{"formula": "Mg2SnGeN4", "sg": "Pmn21", "case": "-0.5% uniaxial strain along [100]", "xc": "DD-RSH-CAM", "computed smallest direct gap [eV]": 3.348}
{"formula": "zinc orthovanadate", "sg": "P-1, No. 2", "case": "at 5 GPa", "xc": "PBEsol", "remark": "without LO-TO splitting", "highest zone-center phonon [cm⁻¹]": 901}
{"formula": "Al2Pd", "sg": "Fm-3m, No. 225", "case": "+4.5% shear strain between [110] and [001]", "xc": "r²SCAN", "density of states within about 0.2 eV of the Fermi level [states/eV per atom]": 0.367, "mean Fermi velocity [10⁵ m/s]": 10.92, "energy relative to the unstrained cell [meV/atom]": 4.043, "shear stress [GPa]": 1.807}
{"formula": "Sc4S2TeSeH4", "sg": "C2/m, No. 12", "xc": "PBEsol", "transverse speed of sound in a polycrystal [km/s]": 4.176, "elastic Debye temperature [K]": 575.9}
{"formula": "ScInN2", "sg": "P4mm", "xc": "SCAN", "electron effective mass [electron masses]": 0.34}
{"formula": "ZrMg3", "sg": "P4/mmm, No. 123", "xc": "r2SCAN-L", "density of states within about 0.2 eV of the Fermi level [states/eV per atom]": 0.617, "mean Fermi velocity [10⁵ m/s]": 4.868}
{"formula": "titanium digermanide", "sg": "P6_222, No. 180", "experiment": "TiGe2 (Fddd): volume 15.97 Å³/atom (diffraction)", "xc": "TM", "remark": "doubtful: the cell isn't fully relaxed", "volume [Å³ per atom]": 15.4}
{"formula": "Al2B3N5", "sg": "I-4m2, No. 119", "case": "at 8 GPa", "xc": "LDA", "volume [Å³ per atom]": 7.2}